First-principles data

O6PbSr2Ti (P4mm), under +3% shear between [110] and [001] by mBJ => hole conductivity effective mass (directional harmonic mean) 1.504 m_e
Al2AsP (R3m) by DFT (PBEsol) => hole conductivity effective mass (directional harmonic mean) 0.278 m_e
antiperovskite BInSc3 by revTPSS => density of states N(E) averaged over approximately EF ± 0.2 eV 0.932 states/eV per atom
As3In4P (P-43m) by DFT (LDA) => Vickers hardness HV from an empirical formula 4.283 GPa, isotropic aggregate VP 4.244 km s⁻¹, shear sound speed (polycrystalline) 2.259 km s⁻¹, θD from the mean sound velocity 251.4 K
AlInO3 (R3), (0001) in-plane biaxial strain of +0.75% by HSE06@PBE => computed band gap 3.93 eV
SiGe (P3m1), +2% uniaxial strain along [0001] by DFT (PBEsol) => lattice parameter a 3.919 Å, lattice parameter c 9.810 Å, volumetric mass density 3.845 g cm⁻³, mean nearest-neighbour distance 2.405 Å, smallest first-neighbour distance of silicon 2.382 Å, maximum first-shell Si–neighbour separation r_max 2.436 Å
AlGaInP3 (Cm) by MACE-MPA-0 (machine-learned potential) => incompressibility 83 GPa
CdMgS4Zn2 (P3m1), +3% [0001] uniaxial strain by DFT (PBEsol) => E(ε) − E(0) 5.614 meV atom⁻¹, uniaxial stress σ (positive in tension) 2.874 GPa
CsI6RbSn (F-43m) by PBE+D3(BJ) => computed band gap 0.00 eV
ditantalum pentoxide (Ta2O5) (C2/m), (001) in-plane biaxial strain of -1.5% by HSE06@PBE => computed min. direct gap 3.884 eV; vs experiment: unstrained Ta2O5 (Amm2): band gap = 4.0 eV (powder, diffuse reflectance)
berlinite (aluminium orthophosphate), (11-20) in-plane biaxial strain of -0.8% by DFT (PBE) => computed min. direct gap 5.715 eV
CsCl-type CuZr by EAM (force field) (remark: without LO-TO splitting) => top zone-centre optical mode 191 1/cm
ClCrP, 2D sheet, uniaxial strain of +3% in the sheet plane, transverse to the shortest primitive vector by WC => magnetic moment per atom 0.67 Bohr magnetons per atom
zinc-blende gallium(III) antimonide (F-43m), P = 4 GPa by DFT (PBEsol) => shear modulus (VRH average) 33.22 GPa, Young's modulus (Voigt–Reuss–Hill average) 86.16 GPa, single-crystal elastic constant C11 100.6 GPa, single-crystal elastic constant C12 55.73 GPa, single-crystal elastic constant C44 43.22 GPa; vs experiment: GaSb (F-43m) at ambient pressure: shear modulus = 34.2 GPa (isotropic average of measured elastic constants), Young's modulus = 85 GPa (polycrystal, 298 K), C11 = 88.3 GPa, C44 = 43.2 GPa (300 K); GaSb (cubic, F-43m) at ambient pressure: C12 = 40.3 GPa
Ge2SiC (Cm) by DFT (PBEsol) => enthalpy of formation 0.46 eV atom⁻¹
CsLuO8S2 (C2/m), (100) in-plane biaxial strain of +0.5% by DFT (PBE) => average electron effective mass 0.55 m_e
gallium monoselenide (GaSe), 2D sheet, +1% uniaxial strain along the shortest lattice vector by DFT (PBEsol) => average electron effective mass 0.15 m_e
PbRuS4 (Cmmm) by DFT (PBEsol) => cell volume per atom 21.5 Å^3/atom
Cu2MoNa2O6 (C2) by DFT (PBEsol) => computed band gap 0.61 eV
BaFPZn (P4/nmm) by DFT (PBE) => lattice parameter a 4.171 Å, lattice parameter c 9.520 Å, volumetric mass density 5.067 g cm⁻³, mean nearest-neighbour distance 2.578 Å; vs experiment: a = 4.156, c = 9.457 Å (293 K, diffraction)
Cl4F4HfZr (P2) by SevenNet-l3i5+D3(BJ) (machine-learned potential) => incompressibility 10 GPa
4H-carborundum, (0001) in-plane biaxial strain of -1.6% by Tersoff (force field) => E(ε) − E(0) 10.20 meV atom⁻¹, mean in-plane normal stress in the tension-positive convention -10.11 GPa
zinc metatitanate (ZnTiO3) (Pna2_1), (001) in-plane biaxial strain of +3% by PET-OMat-S+D3(BJ) (machine-learned potential) => min. optical phonon freq. at Γ (imag. as negative) 63.90 1/cm
Cs2CuF6Sb (P4/mmm) by PBE+U => cell volume per atom 20.6 Å^3/atom